With optB88-vdW, we obtain for tetragonal PbTiO3 (+2.4% isotropic strain within the (001) plane) an average volume per atom of 13.0 A^3/atom. Experimentally, unstrained PbTiO3 (P4mm) has a volume of 12.67 Å³/atom (158 K, diffraction). With PBE+D3(BJ), we obtain for rock-salt MgO (P = 3 GPa) an average volume per atom of 9.1 A^3/atom. As measured, MgO (Fm-3m) at ambient pressure has a volume of 9.33 Å³/atom (diffraction). With PET-OMAD-S (machine-learned potential), we obtain for rock-salt PbTe in Fm-3m an average volume per atom of 33.4 A^3/atom. In the lab, it shows a volume of 33.90 Å³/atom (diffraction). Calculations on ε-TiH2 in I4/mmm with PBEsol yield an average volume per atom of 7.0 A^3/atom. In experiments on TiH2 (I4/mmm), the volume is 7.25 Å³/atom (diffraction). With PET-OMat-S (machine-learned potential), we obtain for Na in Im-3m (P = 4 GPa) an average volume per atom of 27.5 A^3/atom. In the lab, Na (Im-3m) at ambient pressure shows a volume of 39.49 Å³/atom (293 K, diffraction). With PET-OMAD-S (machine-learned potential), we obtain for LuZnSn in F-43m an average volume per atom of 22.4 A^3/atom. Calculations on wurtzite ZnS in P63mc (starting from the wurtzite structure) with PW91 yield an average volume per atom of 20.5 A^3/atom. As measured, it has a volume of 19.81 Å³/atom (diffraction). With PBE, we obtain for BaRu2P2 in I4/mmm an average volume per atom of 20.1 A^3/atom.